Computed values

LiBiI₄ (Imma) by PBE => formation energy from the elements -0.85 eV per atom
(11-20)-oriented LiCl surface (P6₃mc), 11.8 Å film by r²SCAN+D4 => ionization potential 7.95 eV
GeP, neutral vacancy on the Ge sublattice (V_Ge) (site 3 of 3) in a sheet, 36-atom cell by PBE => theoretical largest eigenvalue gap in the neighborhood of the Fermi level 0.334 eV, theoretical ε(lowest unoccupied) − ε(highest occupied) 0.296 eV
LaLuO3 (Pnma), (001) surface, 5.8 Å film by MACE-MPA-0+D3(BJ) (machine-learned potential) => E_surf 1.50 J/m²
(11-20)-oriented Al₃PAsSb surface (P3m1), 4.1 Å film by PBE => average nearest-neighbour interatomic distance 2.405 Å, film thickness t from the outermost nuclear positions 3.039 Å, shortest interatomic distance d_min 2.309 Å
ordered In₀.₇₅Ga₀.₂₅Se₀.₆₂₅S₀.₃₇₅ (Pm) by PBE+D3(BJ) => unit cell dimension a 6.755 Å, lattice parameter b 3.891 Å, c-axis lattice parameter 16.40 Å, lattice parameter β (conventional cell) 90.61 °
(100)-oriented Cd₃STe₂ surface (I-4m2), 4.5 Å film by PBE => theoretical bandgap 1.60 eV
ordered Al₀.₁₂₅Ga₀.₈₇₅As₀.₅Sb₀.₅ (P3m1) by PET-MAD-S 1.6 (machine-learned potential) => incompressibility 56 GPa
gamma-Ni₂SiO₄, substitutional Ga on the Si site (Ga_Si), 25% Ga by PBEsol => net μ_spin per cell 15 Bohr magnetons, largest local spin magnetic moment μ_spin 1.514 Bohr magnetons
Ga4As3P (P-43m), neutral Ga interstitial, 32-atom cell by PBE => greatest distance moved by any host atom 0.195 Å
(11-20)-oriented hexagonal FeTe surface, 8.0 Å film by PBEsol => WF 4.60 eV [observed: FeTe (P4/nmm): work function = 4.43 eV (film, 10 layers, (001) face, UPS)]
InGa5P3As3 (P31m) by PBE => incompressibility 65 GPa